Relaxed structures from a DFT study of interstitial Ag in BaTiO3 (P4mm)

They can include metastable forms and reference structures, such as a clean host or a free molecule. Learned potentials proposed many of the starting structures, and made any amorphous part.

A periodic cell (AgBa12O36Ti12, charge +1), relaxed in r2SCAN with forces of up to 0.13 eV/Å left:
61
Lattice="-3.972 -7.944 -4.1134 3.972 -7.944 4.1134 -7.944 3.972 4.1134" pbc="T T T"
Ti -5.989 -5.913 -2.169
Ag -3.99 -7.96 -2.111
O -3.936 -5.757 -1.988
Ba -3.936 -11.88 -0.02
Ba -7.928 -7.918 -0.037
Ba -7.949 -3.953 -0.042
Ba -3.961 -3.972 -0.009
O -1.943 -13.907 0.115
O -5.887 -9.868 0.077
O -5.93 -5.957 0.143
O -9.927 -5.922 0.095
O -5.925 -1.988 0.105
O -1.944 -1.952 0.11
O -1.974 -9.904 0.152
O -1.968 -5.941 0.151
Ba -3.922 -7.888 0.519
Ti -5.949 -9.903 1.911
Ti -9.905 -5.972 1.925
Ti -5.974 -1.966 1.944
Ti -2.036 -1.999 1.949
Ti -9.907 -1.949 1.939
O -5.906 -11.896 2.01
Ti -1.947 -9.951 1.994
Ti -6.005 -5.899 1.989
Ti -1.944 -5.896 2.002
O -3.956 -13.847 2.083
O -1.993 -11.903 2.114
O 0.033 -9.962 2.101
O -9.865 -7.949 2.081
O -7.928 -5.983 2.095
O 0.042 -5.902 2.089
O -9.719 -3.956 2.12
O -5.978 -3.957 2.111
O -1.988 -3.958 2.115
O 0.054 -2.189 2.094
O -3.954 -2.025 2.094
O -7.91 -1.922 2.076
O -9.876 0.023 2.084
O -5.897 0.026 2.069
O -2.186 0.021 2.102
O -3.948 -9.926 2.15
O -5.95 -7.949 2.151
O -1.916 -7.932 2.167
O -3.945 -5.909 2.171
Ba -3.972 -3.955 4.027
Ba -7.943 0.047 4.05
Ba -7.945 -7.959 4.063
Ba -3.953 -7.933 4.113
Ba 0.042 -7.943 4.056
Ba -7.956 -3.946 4.098
O -5.979 -9.947 4.227
O -5.982 -5.961 4.175
O -1.917 -5.943 4.169
O -5.965 -1.94 4.162
Ti -5.993 -5.983 6
Ti -1.935 -5.976 5.995
Ti -5.991 -1.925 5.989
O -3.936 -5.984 6.097
O -5.988 -3.966 6.109
O -3.945 -1.951 6.104
Ba -3.974 -3.968 7.637

A periodic cell (AgBa12O36Ti12, charge +3), relaxed in r2SCAN with forces of up to 0.18 eV/Å left:
61
Lattice="-3.972 -7.944 -4.1134 3.972 -7.944 4.1134 -7.944 3.972 4.1134" pbc="T T T"
Ti -6.061 -5.867 -2.189
O -1.999 -11.894 -2.037
O -3.956 -9.921 -2.005
O -5.941 -7.947 -1.991
Ag -3.968 -7.947 -2.032
O -1.994 -7.943 -1.976
O -7.921 -5.979 -2.024
O -3.972 -5.974 -1.969
O -2.013 -3.995 -2.027
Ba -3.968 -11.866 -0.014
Ba -0.041 -7.939 -0.013
Ba -7.958 -3.973 -0.039
Ba -3.981 -4.02 -0.007
O -1.973 -13.907 0.111
O -5.915 -9.892 0.116
O -9.928 -5.95 0.093
O -5.938 -2.011 0.127
O -1.971 -1.985 0.101
O -1.988 -9.925 0.184
O -5.952 -5.964 0.176
O -1.984 -5.958 0.172
Ba -3.952 -7.919 0.609
Ti -5.967 -9.932 1.944
Ti -9.832 -6.06 1.91
Ti -2.081 -2.082 1.926
Ti -5.963 -1.989 1.95
Ti -9.841 -1.897 1.927
O -5.921 -11.927 2.036
Ti -1.947 -9.95 2.01
O 1.927 -7.942 1.997
Ti -5.974 -5.905 2.008
Ti -1.924 -5.943 2.009
O -1.964 -11.946 2.128
O 0.013 -9.973 2.121
O -7.971 -5.939 2.109
O 0.022 -5.918 2.099
O -5.977 -3.954 2.134
O -1.95 -3.944 2.116
O -7.962 -1.986 2.086
O -3.952 -1.986 2.092
O -5.939 -0.004 2.081
O -3.96 -9.961 2.181
O -5.991 -7.947 2.179
O -1.919 -7.943 2.191
O -3.963 -5.905 2.191
Ba -3.976 -3.971 4.047
Ba -7.962 -7.975 4.062
Ba 0.029 -7.955 4.069
Ba -3.957 -7.935 4.12
Ba -7.951 0.026 4.055
Ba -3.931 -0.008 4.08
O -5.992 -9.961 4.233
O -6.012 -5.973 4.197
O -1.933 -5.954 4.189
O -5.984 -1.951 4.172
Ti -6.022 -5.977 6.008
Ti -1.978 -6.004 6.01
Ti -6.001 -1.978 5.988
O -3.97 -6.015 6.112
O -3.991 -1.955 6.13
Ba -3.998 -3.993 7.655

A periodic cell (AgBa12O36Ti12, charge +2, atomic moments summing to 0.9 μB), relaxed in r2SCAN with forces of up to 0.15 eV/Å left:
61
Lattice="-3.972 -7.944 -4.1134 3.972 -7.944 4.1134 -7.944 3.972 4.1134" pbc="T T T"
Ti -6.034 -5.895 -2.179
Ag -3.972 -7.951 -2.062
O -1.969 -11.911 -2.03
O -7.931 -5.947 -2.023
O -3.969 -5.867 -1.976
O -1.98 -3.98 -2.022
Ba -3.962 -11.877 -0.016
Ba -0.037 -7.939 -0.012
Ba -7.962 -3.974 -0.03
Ba -3.978 -4.008 -0.002
O -1.969 -13.909 0.112
O -5.913 -9.891 0.11
O -9.931 -5.948 0.096
O -5.94 -2.008 0.124
O -1.968 -1.981 0.105
O -1.99 -9.925 0.181
O -5.951 -5.966 0.17
O -1.986 -5.957 0.173
Ba -3.946 -7.915 0.571
Ti -5.965 -9.928 1.94
Ti -9.863 -6.035 1.921
Ti -2.058 -2.052 1.939
Ti -9.872 -1.929 1.939
O -5.922 -11.919 2.034
Ti -1.958 -9.961 2.012
O 1.932 -7.942 2.004
Ti -5.988 -5.912 2.007
Ti -1.933 -5.932 2.014
Ti -5.967 -1.988 1.954
O -1.989 -11.931 2.128
O 0.015 -9.974 2.119
O -7.96 -5.972 2.11
O 0.021 -5.916 2.099
O -9.832 -3.972 2.134
O -5.989 -3.962 2.133
O -1.982 -3.956 2.121
O 0.018 -2.088 2.103
O -7.949 -1.959 2.088
O -3.963 -2.013 2.099
O -5.926 0.003 2.08
O -2.08 -0.001 2.116
O -3.963 -9.951 2.174
O -5.979 -7.958 2.173
O -1.928 -7.941 2.187
O -3.971 -5.918 2.189
Ba -3.982 -3.972 4.047
Ba -7.96 -7.977 4.07
Ba 0.031 -7.956 4.073
Ba -3.96 -7.942 4.125
Ba -7.951 0.029 4.06
Ba -3.943 0 4.079
O -5.991 -9.961 4.235
O -6.006 -5.975 4.196
O -1.934 -5.954 4.186
O -5.982 -1.951 4.172
Ti -6.019 -5.99 6.012
Ti -1.966 -5.999 6.011
Ti -5.998 -1.965 5.992
O -3.959 -6.007 6.112
O -3.982 -1.96 6.126
Ba -3.995 -3.991 7.652

A periodic cell (AgBa26O78Ti26, charge +1), relaxed in r2SCAN with forces of up to 0.11 eV/Å left:
131
Lattice="11.9159 3.972 0 0 11.9159 -4.1134 3.972 0 12.3402" pbc="T T T"
Ti 2.001 9.893 -2.154
Ti 5.939 9.938 -2.155
Ti 9.909 9.944 -2.161
Ti 9.858 13.858 -2.155
O 2.03 7.928 -2.001
O 5.953 7.94 -2.004
O 3.972 9.89 -2.001
O 7.93 9.93 -2.01
O 11.909 9.947 -2.012
O 2.174 11.924 -1.974
O 5.922 11.916 -2.007
O 9.879 11.906 -2.001
O 11.929 13.68 -1.976
O 7.928 13.848 -2.009
Ba 3.975 3.973 -0.039
Ba 7.944 3.97 -0.042
Ba 3.971 7.938 -0.022
Ba 7.926 7.95 -0.041
Ba 11.908 7.936 -0.044
Ba 3.961 11.916 -0.001
Ba 7.916 11.906 -0.022
Ba 11.908 11.906 0.002
O 1.964 1.971 0.12
O 5.95 1.984 0.104
O 1.982 5.948 0.107
O 9.946 5.938 0.112
O 5.956 5.954 0.1
O 5.947 9.93 0.105
O 9.921 9.926 0.107
O 9.932 13.909 0.142
O 1.967 9.935 0.153
Ti 5.934 1.984 1.947
Ti 1.978 5.937 1.946
Ti 5.944 5.954 1.943
Ti 9.871 5.992 1.943
Ti 5.963 9.913 1.948
Ti 9.917 9.919 1.944
Ti 2.001 2.015 1.952
Ag 11.871 3.945 2.013
Ti 2.011 9.877 1.995
Ti 9.886 13.872 1.989
O 3.98 2.031 2.104
O 2.026 3.982 2.108
O 5.983 3.978 2.101
O 9.7 3.977 2.131
O 3.979 5.955 2.096
O 7.933 6.007 2.095
O 11.922 6.154 2.131
O 1.989 7.923 2.111
O 5.947 7.945 2.092
O 9.887 7.95 2.103
O 3.971 9.914 2.114
O 7.936 9.932 2.093
O 11.911 9.906 2.103
O 5.945 11.919 2.103
O 9.913 11.902 2.112
O 7.934 13.892 2.108
O 11.905 13.868 2.168
Ba 3.968 11.914 4.019
Ba 3.977 3.977 4.083
Ba 7.935 3.976 4.111
Ba 3.975 7.92 4.073
Ba 7.942 7.931 4.069
Ba 11.906 7.942 4.108
Ba 7.931 11.907 4.074
Ba 11.891 11.888 4.073
O 5.95 1.992 4.224
O 5.956 5.961 4.228
O 5.976 9.902 4.175
O 9.916 9.923 4.231
O 13.897 9.927 4.229
O 9.907 13.883 4.231
O 13.882 13.856 4.189
O 1.973 1.988 4.275
O 9.932 5.952 4.275
Ba 11.914 3.983 4.646
Ti 5.985 9.88 6
Ti 13.852 13.853 6.008
Ti 5.952 1.985 6.066
Ti 5.935 5.95 6.067
Ti 9.876 6.012 6.119
Ti 13.923 6.009 6.118
O 3.972 9.884 6.121
Ti 9.92 9.947 6.069
Ti 13.887 9.931 6.065
O 5.997 11.922 6.116
Ti 9.905 13.903 6.064
O 3.976 2.011 6.234
O 5.956 3.987 6.217
O 3.969 5.976 6.214
O 7.933 5.976 6.235
O 5.964 7.95 6.208
O 9.908 7.956 6.237
O 13.909 7.967 6.233
O 7.931 9.922 6.205
O 11.905 9.933 6.218
O 9.911 11.915 6.219
O 13.883 11.916 6.216
O 11.912 13.884 6.204
O 9.897 3.965 6.289
O 13.92 3.973 6.29
O 11.911 5.997 6.291
Ba 3.972 11.921 7.639
Ba 3.972 4.006 8.199
Ba 7.946 3.991 8.193
Ba 3.962 7.965 8.186
Ba 7.927 7.96 8.205
Ba 11.886 7.975 8.2
Ba 7.917 11.914 8.186
Ba 11.889 11.908 8.191
O 5.977 2.017 8.289
Ba 11.891 3.976 8.253
O 5.95 5.973 8.34
O 9.908 5.978 8.346
O 13.888 6.005 8.306
O 9.909 9.939 8.34
O 13.893 9.945 8.341
O 5.93 9.953 8.352
O 13.913 13.919 8.353
Ti 5.981 2.028 10.112
Ti 13.846 6.011 10.127
O 3.978 2.037 10.235
O 13.856 3.969 10.232
Ti 5.94 5.972 10.179
Ti 9.893 5.974 10.188
O 7.938 2.002 10.324
O 5.965 3.976 10.32
O 9.935 3.97 10.326
O 7.945 5.949 10.334
O 11.92 5.971 10.319
O 13.887 7.949 10.327

A periodic cell (AgBa26O78Ti26, charge +3), relaxed in r2SCAN with forces of up to 0.12 eV/Å left:
131
Lattice="11.9159 3.972 0 0 11.9159 -4.1134 3.972 0 12.3402" pbc="T T T"
Ti 2.097 9.824 -2.157
Ti 9.949 9.897 -2.156
Ti 9.828 13.79 -2.167
Ti 6.003 9.943 -2.144
O 1.972 7.966 -1.989
O 5.948 7.968 -1.991
O 11.917 9.945 -1.994
O 3.954 9.957 -1.991
O 7.945 9.959 -1.999
O 1.979 11.92 -1.957
O 5.954 11.934 -1.989
O 9.945 11.936 -1.993
O 7.957 13.912 -2.002
O 11.912 13.911 -1.962
Ba 3.989 3.992 -0.054
Ba 7.943 3.974 -0.052
Ba 3.984 7.939 -0.007
Ba 11.917 7.938 -0.046
Ba 7.918 7.96 -0.043
Ba 3.962 11.914 0.021
Ba 7.929 11.908 0
Ba 11.912 11.934 0.014
O 1.982 1.981 0.13
O 5.955 1.983 0.129
O 9.94 5.95 0.114
O 1.982 5.955 0.127
O 5.962 5.952 0.12
O 5.952 9.929 0.119
O 9.933 9.929 0.122
O 1.977 9.933 0.178
O 9.932 13.907 0.173
Ti 2.088 2.098 1.948
Ti 9.816 6.059 1.94
Ti 5.955 1.984 1.959
Ti 5.903 5.947 1.959
Ti 1.957 5.989 1.959
Ti 2.027 9.887 2.022
Ti 5.971 9.915 1.963
Ti 9.924 9.96 1.954
Ti 9.883 13.873 2.016
O 3.962 1.976 2.117
O 1.974 3.953 2.119
O 5.962 3.956 2.114
O 9.938 3.97 2.146
Ag 11.917 3.973 2.102
O 3.975 5.928 2.104
O 7.964 5.931 2.107
O 11.92 5.95 2.146
O 1.998 7.912 2.126
O 5.969 7.917 2.102
O 9.946 7.92 2.111
O 3.982 9.897 2.127
O 7.955 9.905 2.098
O 11.919 9.91 2.111
O 5.955 11.906 2.104
O 9.918 11.887 2.126
O 7.936 13.88 2.124
O 11.912 13.853 2.194
O 13.941 15.883 2.203
Ba 3.985 11.909 4.035
Ba 3.989 3.981 4.112
Ba 7.956 3.975 4.131
Ba 3.985 7.917 4.091
Ba 7.945 7.935 4.089
Ba 11.911 7.929 4.133
Ba 7.938 11.897 4.088
Ba 11.896 11.892 4.092
O 5.96 1.988 4.233
O 5.969 5.953 4.228
O 5.984 9.899 4.185
O 9.927 9.913 4.232
O 13.902 9.916 4.23
O 9.908 13.882 4.24
O 13.895 13.855 4.202
O 1.982 1.987 4.29
O 9.936 5.952 4.289
Ba 11.918 3.978 4.75
Ti 5.994 9.87 6.01
Ti 13.862 13.842 6.019
Ti 5.966 1.984 6.074
Ti 5.952 5.942 6.067
Ti 9.885 6.016 6.131
Ti 13.946 6.015 6.133
O 3.978 9.886 6.138
Ti 9.928 9.939 6.063
Ti 13.899 9.924 6.063
O 6 11.928 6.135
Ti 9.913 13.896 6.065
O 3.985 2.005 6.241
O 5.97 3.982 6.217
O 3.979 5.972 6.22
O 7.936 5.977 6.245
O 5.973 7.948 6.211
O 9.912 7.958 6.248
O 13.919 7.965 6.244
O 7.94 9.922 6.213
O 11.913 9.925 6.223
O 9.916 11.914 6.228
O 13.888 11.912 6.22
O 11.915 13.888 6.213
O 9.89 3.961 6.313
O 11.911 6.003 6.314
Ba 3.973 11.912 7.658
Ba 3.988 3.993 8.198
Ba 7.947 3.988 8.201
Ba 3.977 7.947 8.175
Ba 7.95 7.945 8.199
Ba 11.9 7.968 8.204
Ba 7.935 11.91 8.177
Ba 11.893 11.895 8.174
O 5.982 2.011 8.303
Ba 11.899 3.975 8.28
O 13.899 6.004 8.319
O 5.956 5.976 8.357
O 9.91 5.985 8.362
O 5.948 9.941 8.358
O 9.919 9.945 8.363
O 13.905 9.947 8.358
O 13.908 13.905 8.351
Ti 5.991 2.006 10.118
Ti 13.861 5.992 10.136
O 13.861 3.98 10.247
Ti 5.956 5.923 10.185
Ti 9.909 5.976 10.193
O 3.979 2.037 10.257
O 7.942 2.006 10.335
O 5.968 3.988 10.328
O 9.935 3.98 10.336
O 7.937 5.981 10.349
O 11.919 5.987 10.326
O 13.893 7.965 10.336

A periodic cell (AgBa26O78Ti26, charge +2, atomic moments summing to 0.9 μB), relaxed in r2SCAN with forces of up to 0.11 eV/Å left:
131
Lattice="11.9159 3.972 0 0 11.9159 -4.1134 3.972 0 12.3402" pbc="T T T"
Ti 2.056 9.855 -2.156
Ti 9.93 9.919 -2.16
Ti 9.852 13.822 -2.164
Ti 5.972 9.938 -2.147
O 2.001 7.951 -1.994
O 5.952 7.954 -1.995
O 3.961 9.919 -1.995
O 7.939 9.943 -2.004
O 11.916 9.944 -2.003
O 2.086 11.921 -1.966
O 5.938 11.923 -1.996
O 9.911 11.921 -1.996
O 11.914 13.799 -1.97
O 7.946 13.878 -2.005
Ba 3.99 3.982 -0.047
Ba 7.951 3.97 -0.043
Ba 3.981 7.937 -0.011
Ba 11.913 7.936 -0.042
Ba 7.925 7.954 -0.041
Ba 3.962 11.913 0.012
Ba 7.92 11.903 -0.01
Ba 11.913 11.921 0.001
O 1.977 1.98 0.125
O 5.955 1.982 0.119
O 1.985 5.95 0.118
O 9.942 5.947 0.115
O 5.964 5.951 0.111
O 5.951 9.926 0.113
O 9.93 9.926 0.114
O 1.974 9.93 0.169
O 9.931 13.9 0.164
Ti 2.054 2.06 1.95
Ti 9.848 6.028 1.942
Ti 9.924 9.935 1.949
Ti 5.951 1.982 1.956
Ti 5.931 5.947 1.952
Ti 1.973 5.959 1.953
Ti 2.02 9.877 2.011
Ti 5.968 9.912 1.957
Ti 9.886 13.867 2.006
O 3.971 2.005 2.111
O 2.005 3.963 2.113
O 5.977 3.965 2.108
O 9.828 3.969 2.139
Ag 11.915 3.97 2.066
O 3.98 5.938 2.101
O 7.954 5.966 2.104
O 11.919 6.057 2.139
O 1.996 7.914 2.12
O 5.963 7.927 2.098
O 9.915 7.932 2.108
O 3.98 9.903 2.124
O 7.948 9.915 2.097
O 11.918 9.906 2.106
O 5.952 11.91 2.107
O 9.918 11.889 2.122
O 7.935 13.883 2.12
O 11.911 13.855 2.186
Ba 3.977 11.91 4.033
Ba 3.987 3.975 4.1
Ba 7.955 3.971 4.115
Ba 3.983 7.914 4.086
Ba 7.946 7.928 4.083
Ba 11.913 7.929 4.116
Ba 7.934 11.898 4.084
Ba 11.899 11.884 4.086
O 5.959 1.988 4.229
O 5.967 5.952 4.227
O 5.983 9.899 4.183
O 9.925 9.914 4.231
O 13.902 9.916 4.229
O 9.91 13.878 4.238
O 13.892 13.852 4.197
O 1.979 1.986 4.285
O 9.935 5.95 4.285
Ba 11.917 3.973 4.704
Ti 5.99 9.875 6.009
Ti 13.858 13.844 6.017
Ti 5.962 1.982 6.07
Ti 5.95 5.945 6.066
Ti 9.886 6.01 6.126
Ti 13.94 6.006 6.127
O 3.979 9.882 6.133
Ti 9.926 9.939 6.067
Ti 13.896 9.924 6.064
O 6 11.923 6.129
Ti 9.913 13.897 6.068
O 3.982 2.006 6.241
O 5.967 3.98 6.219
O 3.977 5.971 6.219
O 7.935 5.971 6.242
O 5.97 7.947 6.211
O 9.913 7.955 6.244
O 13.915 7.964 6.239
O 7.939 9.921 6.21
O 11.911 9.926 6.221
O 9.916 11.913 6.225
O 13.89 11.912 6.218
O 11.917 13.884 6.209
O 9.894 3.959 6.305
O 13.931 3.972 6.307
O 11.908 5.998 6.305
Ba 3.97 11.915 7.653
Ba 3.98 3.998 8.198
Ba 7.955 3.99 8.201
Ba 3.971 7.957 8.185
Ba 7.943 7.951 8.199
Ba 11.895 7.97 8.202
Ba 7.925 11.913 8.185
Ba 11.894 11.9 8.182
O 5.982 2.014 8.3
Ba 11.899 3.973 8.273
O 5.955 5.973 8.35
O 13.895 6.006 8.314
O 13.902 9.945 8.349
O 13.91 13.908 8.348
O 9.911 5.981 8.355
O 5.943 9.943 8.356
O 9.915 9.941 8.354
Ti 5.989 2.014 10.12
Ti 13.86 5.998 10.134
O 3.979 2.038 10.25
O 13.861 3.973 10.244
Ti 5.951 5.946 10.183
Ti 9.908 5.972 10.191
O 7.943 2.002 10.33
O 5.968 3.982 10.324
O 9.939 3.974 10.334
O 7.942 5.966 10.343
O 11.92 5.979 10.324
O 13.892 7.957 10.331

A periodic cell (AgBa12O36Ti12, charge +3), relaxed in HSE06 with forces of up to 0.22 eV/Å left:
61
Lattice="-3.972 -7.944 -4.1134 3.972 -7.944 4.1134 -7.944 3.972 4.1134" pbc="T T T"
Ti -6.069 -5.861 -2.213
O -1.996 -11.891 -2.041
O -3.953 -9.904 -2.002
O -5.925 -7.946 -1.989
Ag -3.965 -7.947 -2.023
O -2.009 -7.943 -1.974
O -7.915 -5.977 -2.023
O -3.969 -5.991 -1.964
O -2.006 -3.998 -2.032
Ba -7.964 -3.969 -0.06
Ba -3.973 -11.852 -0.022
Ba -0.055 -7.933 -0.03
Ba -3.98 -4.035 -0.024
O -1.982 -13.896 0.129
O -5.915 -9.894 0.148
O -9.915 -5.962 0.109
O -5.936 -2.016 0.15
O -1.981 -1.996 0.125
O -1.986 -9.927 0.211
O -5.955 -5.961 0.209
O -1.981 -5.953 0.209
Ba -3.949 -7.912 0.625
Ti -5.971 -9.933 1.928
Ti -9.826 -6.065 1.885
Ti -2.087 -2.087 1.907
Ti -5.962 -1.991 1.926
Ti -9.837 -1.89 1.905
O -5.935 -11.926 2.048
Ti -1.952 -9.954 1.985
O 1.934 -7.944 2.003
Ti -5.977 -5.895 1.99
Ti -1.912 -5.937 1.994
O -1.963 -11.947 2.132
O 0.015 -9.972 2.124
O -7.975 -5.942 2.116
O 0.025 -5.916 2.105
O -5.977 -3.954 2.142
O -1.951 -3.938 2.127
O -7.962 -1.98 2.084
O -3.946 -1.993 2.097
O -5.936 -0.005 2.076
O -3.952 -9.945 2.178
O -5.976 -7.953 2.176
O -1.929 -7.938 2.19
O -3.971 -5.917 2.194
Ba -7.965 -7.985 4.038
Ba -3.98 -3.977 4.029
Ba -7.952 0.035 4.038
Ba 0.03 -7.955 4.053
Ba -3.954 -7.928 4.109
Ba -3.916 -0.016 4.066
O -6.021 -5.975 4.224
O -1.931 -5.955 4.211
O -5.987 -1.949 4.201
O -5.983 -9.952 4.253
Ti -6.039 -5.975 5.994
Ti -1.984 -6.01 5.989
Ti -6.002 -1.978 5.975
O -3.96 -6.005 6.117
O -3.987 -1.974 6.142
Ba -4.004 -4 7.643

A periodic cell (AgBa12O36Ti12, charge +2, net moment 1 μB), relaxed in HSE06 with forces of up to 0.19 eV/Å left:
61
Lattice="-3.972 -7.944 -4.1134 3.972 -7.944 4.1134 -7.944 3.972 4.1134" pbc="T T T"
Ti -6.042 -5.89 -2.195
Ag -3.969 -7.95 -2.055
O -1.965 -11.91 -2.03
O -7.928 -5.944 -2.018
O -3.964 -5.873 -1.968
O -1.974 -3.977 -2.023
Ba -3.966 -11.869 -0.027
Ba -0.044 -7.936 -0.027
Ba -7.969 -3.967 -0.047
Ba -3.979 -4.018 -0.019
O -1.977 -13.901 0.142
O -5.913 -9.893 0.139
O -9.921 -5.956 0.124
O -5.94 -2.01 0.145
O -1.977 -1.989 0.134
O -1.987 -9.929 0.206
O -5.956 -5.964 0.2
O -1.98 -5.952 0.202
Ba -3.944 -7.911 0.571
Ti -5.969 -9.93 1.919
Ti -9.86 -6.04 1.902
Ti -2.067 -2.058 1.921
Ti -5.969 -1.989 1.93
Ti -9.867 -1.921 1.918
O -5.932 -11.919 2.045
Ti -1.958 -9.966 1.987
O 1.939 -7.941 2.01
Ti -5.998 -5.909 1.985
Ti -1.93 -5.927 1.993
O -1.992 -11.93 2.135
O 0.017 -9.972 2.122
O -7.96 -5.974 2.119
O 0.025 -5.915 2.104
O -9.836 -3.968 2.138
O -5.987 -3.963 2.137
O -1.984 -3.954 2.131
O 0.022 -2.08 2.111
O -7.945 -1.953 2.089
O -3.959 -2.018 2.104
O -5.924 0.005 2.077
O -2.073 -0.001 2.121
O -3.958 -9.937 2.168
O -5.966 -7.96 2.167
O -1.939 -7.939 2.182
O -3.97 -5.931 2.186
Ba -3.987 -3.98 4.027
Ba -7.95 0.038 4.045
Ba -7.96 -7.988 4.051
Ba 0.03 -7.956 4.056
Ba -3.959 -7.937 4.115
Ba -3.938 -0.007 4.064
O -6.013 -5.979 4.219
O -1.931 -5.958 4.209
O -5.986 -1.95 4.199
O -5.982 -9.952 4.261
Ti -6.028 -5.991 5.994
Ti -1.967 -6.003 5.988
Ti -6.003 -1.965 5.975
O -3.953 -5.998 6.119
O -3.977 -1.974 6.139
Ba -3.999 -3.996 7.636

A periodic cell (AgBa12O36Ti12, charge +1), relaxed in HSE06 with forces of up to 0.17 eV/Å left:
61
Lattice="-3.972 -7.944 -4.1134 3.972 -7.944 4.1134 -7.944 3.972 4.1134" pbc="T T T"
Ti -6.006 -5.907 -2.183
Ag -3.996 -7.955 -2.14
O -3.926 -5.754 -1.972
Ba -7.964 -3.944 -0.052
Ba -3.943 -11.876 -0.038
Ba -3.969 -3.977 -0.022
O -5.893 -9.872 0.097
O -9.914 -5.929 0.127
O -5.928 -1.988 0.132
O -1.955 -1.96 0.148
O -1.949 -13.897 0.151
O -1.965 -9.918 0.181
O -5.94 -5.951 0.171
O -1.958 -5.932 0.182
Ba -3.92 -7.884 0.502
Ti -5.952 -9.904 1.883
Ti -9.906 -5.979 1.908
Ti -5.986 -1.967 1.925
Ti -2.061 -2.006 1.938
Ti -9.908 -1.942 1.921
O -5.91 -11.893 2.019
Ti -1.949 -9.958 1.971
O -7.909 -9.904 2.003
Ti -6.023 -5.899 1.968
Ti -1.943 -5.892 1.983
O -3.956 -13.838 2.09
O -1.997 -11.901 2.126
O 0.038 -9.962 2.108
O -3.944 -9.916 2.138
O -9.855 -7.952 2.084
O -5.938 -7.956 2.137
O -7.919 -5.987 2.107
O 0.052 -5.902 2.093
O -9.716 -3.951 2.133
O -5.977 -3.961 2.116
O -1.99 -3.956 2.126
O 0.074 -2.186 2.107
O -3.95 -2.03 2.103
O -7.902 -1.916 2.083
O -9.869 0.03 2.089
O -5.89 0.031 2.064
O -2.189 0.024 2.117
O -1.925 -7.933 2.156
O -3.934 -5.925 2.163
Ba -7.937 -7.971 4.048
Ba 0.042 -7.943 4.036
Ba -3.984 -3.968 4.01
Ba -7.939 0.06 4.037
Ba -3.956 -7.93 4.102
Ba -7.956 -3.947 4.087
Ba -3.961 0.023 4.067
O -5.985 -5.969 4.195
O -1.91 -5.947 4.189
O -5.967 -1.935 4.182
O -5.97 -9.939 4.258
Ti -6.005 -5.99 5.974
Ti -1.935 -5.982 5.97
Ti -5.998 -1.921 5.962
O -3.926 -5.975 6.105
O -5.979 -3.964 6.118
Ba -3.97 -3.972 7.616

A periodic cell (AgBa12O36Ti12, charge +3), relaxed in DD-RSH-CAM:
61
Lattice="-3.972 -7.944 -4.1134 3.972 -7.944 4.1134 -7.944 3.972 4.1134" pbc="T T T"
Ti -6.07 -5.859 -2.217
O -1.996 -11.891 -2.045
O -3.95 -9.898 -2.008
O -5.918 -7.946 -1.994
Ag -3.964 -7.947 -2.022
O -2.014 -7.942 -1.981
O -7.912 -5.977 -2.028
O -3.966 -5.997 -1.969
O -2.007 -3.998 -2.035
Ba -7.963 -3.969 -0.064
Ba -3.974 -11.851 -0.024
Ba -0.053 -7.933 -0.028
Ba -3.981 -4.035 -0.022
O -1.984 -13.892 0.136
O -9.91 -5.965 0.113
O -1.984 -2.002 0.135
O -5.919 -9.896 0.157
O -1.984 -9.93 0.229
O -5.959 -5.957 0.226
O -1.979 -5.951 0.229
O -5.936 -2.018 0.158
Ba -3.951 -7.907 0.628
Ti -5.975 -9.933 1.928
Ti -9.823 -6.069 1.876
Ti -2.09 -2.091 1.906
Ti -5.963 -1.99 1.927
Ti -9.834 -1.886 1.894
O -5.931 -11.926 2.048
Ti -1.951 -9.958 1.992
Ti -5.981 -5.888 1.998
Ti -1.904 -5.934 2.005
O -1.963 -11.95 2.131
O 0.02 -9.971 2.123
O -7.98 -5.941 2.116
O 0.027 -5.918 2.104
O -5.981 -3.952 2.141
O -1.951 -3.936 2.128
O -7.965 -1.981 2.081
O -3.945 -1.99 2.096
O -5.934 -0.004 2.068
O -3.949 -9.949 2.173
O -5.981 -7.961 2.17
O -1.929 -7.938 2.19
O -3.977 -5.915 2.194
Ba -7.96 -7.98 4.033
Ba 0.026 -7.955 4.047
Ba -3.983 -3.978 4.031
Ba -7.947 0.031 4.031
Ba -3.957 -7.926 4.111
Ba -3.92 -0.014 4.066
O -6.024 -5.975 4.225
O -1.928 -5.955 4.213
O -5.988 -1.95 4.204
O -5.979 -9.95 4.254
Ti -6.048 -5.976 5.986
Ti -1.983 -6.011 5.984
Ti -6.005 -1.975 5.968
O -3.952 -6.004 6.116
O -6.008 -3.974 6.116
O -3.991 -1.974 6.143
Ba -4 -4.003 7.634
